First-principles data

Q: What does PBEsol+DMFT give for Zr4CrN5 (space group R-3m) (+3.6% uniaxial strain along [0001])?
A: The maximum PM-phase persistent d-shell moment is 2.248 μB and the maximum equal-time d-shell moment is 2.649 μB.

Q: What does v2-sregTM give for Mn6CoNi (space group P-6m2) (remark: doubtful)?
A: The computed E_gap is 0.00 eV.

Task: estimate the r²SCAN result for monoclinic GaAl₃Ca₂Te₈ (space group C2, #5).
Answer: average volume per atom 34.6 Å³/atom

Task: estimate the HSE06 result for trigonal Zr₂HfSe₃Te₃ (space group P3m1, #156).
Answer: computed E_gap 0.00 eV

Q: What does vdW-DF give for trigonal InMoO₄ (space group P3̄m1, #164) (remark: doubtful: it includes the strain energy of another functional's geometry)?
A: The E_form is -1.92 eV per atom.

Q: What does r2SCANh give for trirutile VTa₂O₆ (biaxially strained by +3% in the (001) plane) (remark: not the ground state)?
A: The net magnetization is 0.33 μB/atom.

Task: estimate the rev-vdW-DF2 result for orthorhombic CdPb₃Se₄ (space group Amm2, #38) (under an applied pressure of 1 GPa).
Answer: median energy of optical excitations 2.537 eV

Q: What does PET-OMat-S (machine-learned potential) give for AgCu3Al6 (space group P3m1)?
A: The K0 is 93 GPa.

Q: What does PBEsol+D3 give for trigonal Te (space group P3₁21, #152) (uniaxial strain ε = +1.2% along [0001]) (remark: doubtful: it relaxed to a cell whose proportions differ from the given one's by over 8%)?
A: The energy difference ΔE with respect to the unstrained lattice is 0.918 meV/atom and the uniaxial stress (+ tensile, − compressive) is 0.761 GPa.

Task: estimate the GGA-PBEsol result for trigonal Zn₂HgPbTe₄ (space group P3m1, #156).
Answer: average volume per atom 33.4 Å³/atom

Q: What does GGA-PBEsol give for orthorhombic Ag₂PbGeO₄ (space group I222, #23)?
A: The CBM effective mass is 0.74 m_e.

Q: What does HSE06 give for TaNb4CrC3 (space group Cm)?
A: The computed E_gap is 0.00 eV.

Q: What does HSE12s give for rhombohedral SnCaO₃ (space group R3̄, #148)?
A: The computed smallest valence-to-conduction band gap at the same k-point is 5.346 eV.

Task: estimate the optPBE-vdW result for Cd2SnO3 (space group P-3m1).
Answer: average volume per atom 14.8 Å³/atom

Task: estimate the r2SCAN+D3(BJ) result for triclinic C₁₈H₁₆N₄O₂ (space group P1̄, #2) (under an applied pressure of 2 GPa).
Answer: cell parameter a 5.091 Å, cell length b 6.772 Å, theoretical density 1.667 g/cm³, mean nearest-neighbour distance 1.153 Å, minimum first-shell distance around H 1.078 Å and maximum first-shell H–neighbour separation r_max 1.092 Å
Measurements on C18H16N4O2 (P-1) find a = 5.416, b = 7.29, c = 10.426 Å (single crystal, 293 K, single-crystal X-ray diffraction, on the paper's own axes).

Q: What does r²SCAN give for orthorhombic AgIrW₂ (space group Pmm2, #25) (under an applied pressure of 4 GPa)?
A: The cell parameter a is 2.758 Å, the cell length b is 4.490 Å, the cell parameter along the c axis is 4.921 Å, the theoretical density is 18.19 g/cm³, the mean nearest-neighbour distance is 2.750 Å and the average distance from the Ir site to its 12 nearest neighbors is 2.782 Å.